Calculated properties

r2SCAN gives SnSe doped to 10^18.15 cm⁻³ with sodium, grown at 700 °C in 10^−2.5 bar of hydrogen with the anion chemical potential a fraction 1 of the way from the anion-poor to the anion-rich limit, and subsequently annealed at 275 °C a log10 of the holes per cm³ of 20.40, an acceptor level of 0.00104 eV, a log10 of the compensating charge per cm³ of 15.57 and a supersaturation of -0.594 eV. r2SCAN+rVV10 gives rhombohedral Sc₂CBr₂ [R3̄m] a barrier to sliding of 0.96 meV/Å². RPBE gives Au₃Ag on the Ir(111) substrate at a temperature of 200 °C and a pressure of 1000 Pa (remark: counted from water less hydrogen) an energy of adsorbed O of 2.67 eV. r2SCAN meta-GGA predicts that orthorhombic Nb₈AsSe [Amm2] has a volume of 17.9 Å³/atom. r2SCAN predicts that Ge with 35% Si, doped with 10^19.4 cm⁻³ Ga, grown at 850 °C with 10^−1.5 bar of hydrogen, annealed at 650 °C has a log10 of the holes per cm³ of 19.40, an acceptor level of 0.0194 eV and a supersaturation of -0.629 eV. r2SCAN meta-GGA predicts that cubic CuNiCa₂ [Fm3̄m] has a formation energy of 0.06 eV/atom. HSE06 hybrid DFT gives Be4P6N12S [I-43m] a theoretical band gap of 5.84 eV. HSE06 hybrid DFT gives orthorhombic lanthanum tungsten nitride [Ima2] a theoretical least direct gap of 1.69 eV. When LaWN3 (R3c) is measured, the smallest direct gap is 2.2 eV (powder).